Benchmark for Sr2TiSi2O8 (P4bm)

Lattice constant a: calculated: DFT (PBE) 8.514 Å | expt.: 8.32 Å (293 K, diffraction)
Lattice constant c: calculated: DFT (PBE) 5.108 Å | expt.: 5.024 Å (293 K, diffraction)
Volume: calculated: DFT (PBE) 14.24 Å³/atom; r2SCAN meta-GGA 13.66 Å³/atom; SevenNet-l3i5 (machine-learned potential) 14.17 Å³/atom; HSE06 hybrid DFT 13.75 Å³/atom; rigid-ion Morse (force field) 13.85 Å³/atom | expt.: 13.38 Å³/atom (293 K, diffraction)